compound  space group  system  theory  remark  result  measured
PbHgZn₂S₄ (lead mercury zinc sulfide)  R3m  with the lattice vectors of CdHgZn₂S₄  HSE06  -  mean nearest-neighbour distance 2.381 Å; average nearest-neighbor distance at the 4-coordinate Pb site 2.741 Å  -
Ir-Cu-Al compound IrCuAl₂  P6̄m2  -  SOGGA11  -  ρ_0λ within the basal plane 9.344 10⁻¹⁶ Ω m²; ρ_0 × λ (∥ c) 6.830 10⁻¹⁶ Ω m²  -
Te₂O₂I₇Br  P1  -  LDA  doubtful: it includes the strain energy of another functional's geometry  E_f -0.59 eV/atom  -
Ag-Co-Zn-Ga compound AgCoZnGa  F4̄3m  with the lattice vectors of IrCoZnGa  PBEsol+DMFT  -  largest long-lived d-shell local moment in the paramagnetic state 0.372 Bohr magnetons; largest equal-time local magnetic moment of any d shell 1.360 Bohr magnetons; quasiparticle mass renormalization 1.572  -
Ti-Pt-Al compound TiPtAl₂  P4/mmm  -  r2SCAN  doubtful  intraband plasma frequency ω_p (isotropic average) 3.725 eV; ab-plane unscreened plasma frequency 3.394 eV  -
GaB₃N₃P  R3m  -  GW (G0W0@HSE06)  -  theoretical bandgap energy 1.25 eV  -
SrLa2Ga3  P4/mmm  -  r2SCAN  -  E_f -0.54 eV/atom  -
PbCdSnS₃ (lead cadmium tin sulfide)  P3m1  biaxially strained by +1.5% in the (0001) plane  HSE06  -  lattice constant a 4.133 Å; cell length c 9.777 Å; mass per unit volume 6.138 g/cm3; mean nearest-neighbour distance 2.853 Å; min. S–1NN distance 2.767 Å; maximum first-shell S–neighbour separation r_max 2.997 Å  -
layered LiMoO₂  R3̄m  at a pressure of 2 GPa  WC  -  near-Fermi-level density of states (DOS, window half-width ≈ 0.2 eV) 0.242 states/eV per atom; Fermi velocity averaged over the Fermi surface 6.572 10⁵ m/s  -
Na₆Ga₂As₃P  Cm  -  PBEsol  -  harmonic average of the effective mass of holes over crystal directions 0.814 m_e; Hill shear modulus 10.31 GPa; E_VRH 26.64 GPa; VRH Poisson's ratio 0.291; v_L (polycrystal) 3.361 km s⁻¹  -
hexagonal boron nitride  -  biaxially strained by -1.2% in the (0001) plane  rev-vdW-DF2  without LO-TO splitting  ω_max(Γ) 1413 1/cm  unstrained BN (hexagonal, P63/mmc): highest zone-centre phonon = 1370 cm⁻¹ (Lorentz oscillator parameters from literature infrared data)
Ti-Ru compound TiRu₃  P6₃/mmc  -  PBEsol  -  E_f -0.20 eV/atom  -
Be₃MgSeTe₃  R3m  -  RS-DDH  -  theoretical E_g^dir 2.605 eV  -
Ni-Co-Ga compound Ni₂CoGa  F4̄3m  -  HSE06  -  E_f -0.28 eV/atom  -
Mn-Fe-Al compound Mn₃FeAl₄  P4/mmm  -  r2SCAN  doubtful: it relaxed to a cell whose proportions differ from the given one's by over 8%  magnetic moment per atom 1.16 μB per atom  -
HfZrSe₃Te  P3m1  -  rVV10  -  lowest Γ-point phonon frequency excluding acoustic modes (imaginary reported as negative) 22.11 1/cm  -
InGa₃AlN₅ (indium gallium aluminum nitride)  R3m  -  PBEsol  -  compression modulus 175 GPa  -
Mg-Ir-Zn compound MgIrZn₂  I4/mmm  -  HSE06  -  Debye temperature (elastic) 312.7 K  -
ordered Ga₀.₈₇₅Al₀.₁₂₅S  P3m1  -1% [112̄0] uniaxial strain  HSE06+D3(BJ)  -  volume per atom 20.7 Å3/atom  -
La-Cu-Al compound La₂CuAl₇  P4mm  -  r2SCAN  -  phonon-limited in-plane resistivity ρ_ab at room temperature 30.94 μΩ-cm; ρ_ph(300 K) along c 45.24 μΩ-cm; λ 0.247; electron mean free path (EMFP) at room temperature 10.43 nm  -
Lu₄Pd₃PtP₄ (lutetium palladium platinum phosphide)  Fmm2  -  PBEsol  -  compression modulus 133 GPa  -
K3Ta2BiO9  P-3m1  +2.25% biaxial strain in the (0001) plane  PBEsol  -  volume per atom 13.6 Å3/atom  -
AgCuZnSiSe₄  I4̄  -  LAK  doubtful: it includes the strain energy of another functional's geometry  E_f -0.48 eV/atom  -
In4N2PAs  Pm  +4.5% shear strain between [010] and [001]  MS-PBEl  -  near-Fermi-level density of states (DOS, window half-width ≈ 0.2 eV) 0.129 states/eV per atom  -